Calculated properties

Within PET-OMat-S (machine-learned potential), IrZn2Cu4 (R3m) is found to have a volume of 13.1 Å³ per atom. Within MACE-MPA-0 (machine-learned potential), K3CeAs2S8 (P21/c) is found to have a volume of 29.6 Å³ per atom. Within DFT (PBEsol), ScZnGaO4 (R3m) ((0001) in-plane biaxial strain of -1.2%) is found to have a calculated smallest direct gap of 2.309 eV. C4O2S4 (P2_1/c) was studied in r2SCAN+D3(BJ), where its volume equals 16.7 Å³ per atom. In the lab, C4O2S4 (P21/c) shows a volume of 17.27 Å³/atom (293 K, diffraction). Within r2SCAN meta-GGA, Cs2NaP (P63/mmc) (on the lattice of Rb2NaP) is found to have a bulk modulus of 26 GPa. Mo3Ga2 (P4/mbm) (at the lattice parameters of Mo3Al2) was studied in r2SCAN meta-GGA, where its mean distance to the nearest neighbour equals 2.529 Å and its mean distance from the Ga site to its 9 nearest neighbours equals 2.600 Å. Pd8Ag (I4/mmm) ((001) in-plane biaxial strain of +2.4%) was studied in r2SCAN meta-GGA, where its strain normal to the (001) plane equals -3.685 %. Zr6Ge2N (P-31m) ((11-20) in-plane biaxial strain of +1%) was studied in HISS, where its volume equals 20.5 Å³ per atom.